{"compound": "cubic aluminum antimonide", "system": "2 GPa", "method": "PET-OMAD-S (machine-learned potential)", "shear modulus (Hill average) [GPa]": 29.94, "Young's modulus (Hill average) [GPa]": 77.14, "elastic constant C11 [GPa]": 87.33, "elastic constant C12 [GPa]": 47.50, "elastic constant C44 [GPa]": 39.34, "Poisson's ratio (Hill average)": 0.288, "lab value": "AlSb (F-43m) at ambient pressure: Young's modulus = 83 GPa (polycrystal, 298 K), C12 = 43.4 GPa, C44 = 41.6 GPa (300 K), Poisson's ratio = 0.268 (isotropic average of measured elastic constants); AlSb (sphalerite, F-43m) at ambient pressure: C11 = 89.39 GPa (300 K, ultrasonic wave propagation); AlSb (zincblende, F-43m) at ambient pressure: shear modulus = 31.1 GPa (isotropic polycrystal average)"}
{"compound": "matlockite-type BaClF", "space_group": "P4/nmm, #129", "method": "PET-OMAD-S (machine-learned potential)", "shear modulus (Hill average) [GPa]": 19.00, "Young's modulus (Hill average) [GPa]": 49.92, "elastic constant C11 [GPa]": 71.53, "elastic constant C12 [GPa]": 26.44, "elastic constant C13 [GPa]": 35.70, "elastic constant C33 [GPa]": 63.06, "lab value": "C11 = 71.9 GPa (sound velocities), C12 = 28.2 GPa (sound velocities), C13 = 31.9 GPa (sound velocities), C33 = 65.6 GPa (sound velocities)"}
{"compound": "Ge3O8Pb", "space_group": "Immm, #71", "method": "PET-OMAD-S (machine-learned potential)", "shear modulus (Hill average) [GPa]": 76.88, "Young's modulus (Hill average) [GPa]": 203.2, "highest zone-centre vibration of the computed cell [cm⁻¹]": 786.0, "energy of mixing from PbO2 and GeO2 in the P42/mnm structure [meV/atom]": 86.23, "Poisson's ratio (Hill average)": 0.322, "longitudinal speed of sound in a polycrystal [km/s]": 6.357}
{"compound": "CaCl3Ni", "space_group": "Pm-3m, #221", "method": "MACE-MPA-0 (machine-learned potential)", "shear modulus (Hill average) [GPa]": 9.75, "Young's modulus (Hill average) [GPa]": 27.55, "elastic constant C11 [GPa]": 74.82, "elastic constant C12 [GPa]": 41.99, "elastic constant C44 [GPa]": 6.78, "Poisson's ratio (Hill average)": 0.413}